Simulation summary

[PBE0@PBE] vacancy-ordered double perovskite Cs2PtBr6, (110)-oriented surface, 3.8 Å film: ionisation energy = 7.5 eV
[HSE06@PBE] anatase-type ZrO2 (I41/amd), (001) surface, 13.5 Å film: ionisation energy = 7.1 eV
[DFT (LDA)] α-GeS, 2D slab, 4 layers: ionisation energy = 5.1 eV; vs experiment: GeS (orthorhombic layered, Pnma): ionisation energy 5.74 eV (XPS)
[r2SCAN+D3(BJ)] GeSSe (P3m1), 2D slab, 2 layers: ionisation energy = 6.0 eV
[HSE06@PBE] CdTeMoO6 (P-42_1m), 2D slab, 1 layer: ionisation energy = 8.9 eV
[DFT (LDA)] zinc-blende GaSb (F-43m), (110) surface, 8.6 Å film: ionisation energy = 4.7 eV; vs experiment: ionisation energy 4.76 eV (single crystal, (110) face, photoelectric threshold)
[DFT-r2SCAN] Cd3Se2S (Cmc2_1), (010)-oriented surface, 7.4 Å film: ionisation energy = 6.0 eV
[DFT-PBE] Ga6Se5S, 2D slab (remark: doubtful): ionisation energy = 5.6 eV
[rev-vdW-DF2] Sc3AlN4 (R-3m), (11-20) surface, 4.7 Å film: ionisation energy = 3.6 eV
[DFT-PBEsol] Al2PSb (P3m1), (11-20)-oriented surface, 4.1 Å film: ionisation energy = 5.5 eV
[PW91] SnSiO4 (Cmmm), (010)-oriented surface, 6.4 Å film: ionisation energy = 7.4 eV
[DFT (LDA)] PbBr2 (R-3m), 2D slab, 3 layers: ionisation energy = 7.1 eV
[DFT-PBEsol] HfSSe (C2/m), 2D slab, 1 layer: ionisation energy = 5.8 eV
[RPBE] YSc2InN4 (I-4m2), (100)-oriented surface, 11.6 Å film: ionisation energy = 3.3 eV
[r2SCAN+rVV10] beta-InSe, 2D slab, 1 layer: ionisation energy = 6.3 eV
[HSE06@PBE] SnGeSi4 (Imm2), (100) surface, 8.1 Å film, hydrogen-capped: ionisation energy = 4.8 eV
[DFT-PBE] SnSe2 (P6_222), (10-11)-oriented surface, 10.1 Å film (remark: doubtful: the cells may differ in a second way, such as a distortion that only some of them made, so their differences needn't come from the stated change): ionisation energy = 6.0 eV
[PBE+D3(BJ)] In4GaSb5 (R3m), (11-20)-oriented surface, 4.6 Å film: ionisation energy = 4.8 eV
[DFT-PBEsol] ZrTiO4 (I-4m2), (100)-oriented surface, 7.8 Å film: ionisation energy = 6.9 eV
[HSE06@PBE] InGaN2 (P3m1), (11-20)-oriented surface, 10.1 Å film: ionisation energy = 6.1 eV
[PBE0@PBE] AgSbBr4 (P2/m), sheet, 2 layers: ionisation energy = 7.4 eV
[DFT-PBE] GeSe, sulfur substituting for selenium in a sheet, 1 in 18: ionisation energy = 4.5 eV
[optB86b-vdW] GeSi2 (C2/m), (100) surface, 11.8 Å film, hydrogen-capped: ionisation energy = 4.7 eV
[DFT-PBE] α-cristobalite SiO2 (P4_12_12), (100)-oriented surface, 10.2 Å film: ionisation energy = 7.2 eV; vs experiment: SiO2 (amorphous): ionisation energy 9.4 eV
[HSE06@PBE] orthorhombic AgInS2, (010)-oriented surface, 4.1 Å film: ionisation energy = 6.7 eV
[DFT-PBE] AgCuCl2 (P3m1), (11-20)-oriented surface, 3.9 Å film: ionisation energy = 5.2 eV
[HSE06@PBE] β-Si3N4, (0001)-oriented surface, 5.8 Å film: ionisation energy = 7.1 eV
[HSE06@PBE] Sb2Se3 (Pnma), 2D slab, 1 layer: ionisation energy = 5.5 eV; vs experiment: Sb2Se3 (orthorhombic, Pbnm setting, Pnma): ionisation energy 5.13 eV ((100) face, XPS valence band edge and secondary electron cut-off)
[DFT-PBEsol] Cd3HgTe4 (Cm), (010)-oriented surface, 6.9 Å film: ionisation energy = 5.4 eV
[DFT-r2SCAN] NaBiS2 (Fdd2), (100)-oriented surface, 9.9 Å film: ionisation energy = 4.9 eV
[DFT-PBE] alpha-CaH2, (010)-oriented surface, 5.3 Å film: ionisation energy = 4.3 eV
[DFT-PBEsol] Mg2SnSiN4 (I-4), (100)-oriented surface, 4.7 Å film: ionisation energy = 4.4 eV